| compound | symmetry | system | experiment | functional | remark | volume [Å³/atom] |
|---|---|---|---|---|---|---|
| Ge3Si3N8 | C2 | (100) in-plane biaxial strain of +4.5% | - | PET-OMAD-S (machine-learned potential) | - | 11 |
| WMo2Si6 | C222 | (001) in-plane biaxial strain of -1.5% | - | PET-MAD-S 1.6 (machine-learned potential) | - | 13 |
| CrRh3 | Pm-3m | - | - | DFT (r2SCAN) | doubtful | 14 |
| MoReS2Te2 | P-6m2 | P = 1.5 GPa | - | rev-vdW-DF2 | - | 21 |
| ZrSiO4 | Pmc2_1 | - | ZrSiO4 (I41/amd): volume = 10.88 Å³/atom (diffraction) | MACE-MPA-0 (machine-learned potential) | - | 18 |
| BeTeO4 | I-4 | - | - | LAK | - | 15 |
| NaSbO3 | P4/mbm | - | NaSbO3 (R-3): volume = 12.92 Å³/atom (diffraction) | DFT-PBE | - | 12 |
| CeCu2SiGe | I4mm | (100) in-plane biaxial strain of -0.8% | - | DFT-PBEsol | - | 16 |
| HfMo2N3 | P-6m2 | (0001) in-plane biaxial strain of -1.2% | - | PET-MAD-S 1.6 (machine-learned potential) | - | 10 |
| GaN | P-6m2 | - | GaN (P63mc): volume = 11.52 Å³/atom (diffraction) | rev-vdW-DF2 | - | 14 |
| Ti4FeS8 | C2/m | - | volume = 17.82 Å³/atom (diffraction) | GFN1-xTB (tight binding) | doubtful: it relaxed to a cell whose proportions differ from the given one's by over 8% | 16 |
| WMo3S4Te4 | Pm | (001) in-plane biaxial strain of -3% | - | rev-vdW-DF2 | - | 21 |
| wurtzite BeTe | - | - | - | GFN1-xTB (tight binding) | - | 21 |
| MoReS2Se2 | P3m1 | at 1.5 GPa | - | PBE+D3(BJ) | - | 18 |
| CdHgTe2 | P3m1 | (0001) in-plane biaxial strain of +2% | - | TPSS | - | 37 |
| InGa2P2As | P3m1 | at 6 GPa | - | PET-OMat-S (machine-learned potential) | - | 22 |
| Sr3MgPtO6 | R-3c | uniaxial [1-100] strain of +1.6% | unstrained Sr3MgPtO6 (R-3c): volume = 13.56 Å³/atom (293 K, diffraction) | DFT (LDA) | - | 13 |
| Fe2P | Fm-3m | - | Fe2P (P-62m): volume = 11.46 Å³/atom (diffraction) | DFT (r2SCAN) | doubtful | 12 |
| Ti3Te4 | C2/m | - | - | PET-OMat-S (machine-learned potential) | - | 24 |
| Nb5C2N3 | R-3m | - | - | PET-OMat-S (machine-learned potential) | - | 11 |
| V2Se5 | I4/mmm | - | - | PET-OMAD-S (machine-learned potential) | - | 33 |
| Zr2N2O | I4/mmm | - | - | DFT (r2SCAN) | - | 18 |
| SiO2 | Pna2_1 | - | SiO2 (P3121): volume = 12.56 Å³/atom (diffraction) | rigid-ion Morse (force field) | doubtful | 15 |
| Ge2SiC | Pmm2 | - | - | DFT-PBEsol | - | 17 |
| GeSi5N8 | I-4 | - | - | PET-OMat-S+D3(BJ) (machine-learned potential) | - | 10 |
| HfSn2SiO8 | Pmmm | - | - | SevenNet-0 (machine-learned potential) | - | 12 |
| YSeH | P-6m2 | -2.4% uniaxial strain along [11-20] | - | DFT-PBEsol | - | 16 |
| LaZn | Pm-3m | - | volume = 26.37 Å³/atom (diffraction) | SevenNet-l3i5 (machine-learned potential) | - | 27 |
| Y2CoAgBi2 | R3m | (0001) in-plane biaxial strain of +1% | - | MACE-MPA-0 (machine-learned potential) | - | 25 |
| cubic ScN | - | - | volume = 10.94 Å³/atom (diffraction) | DFT-PBE | - | 11 |
| RuTaO4 | Cmmm | at 15 GPa | - | PET-OMat-S (machine-learned potential) | - | 11 |
| AuGa3 | Pm-3n | at 5 GPa | - | DFT-PBE | - | 17 |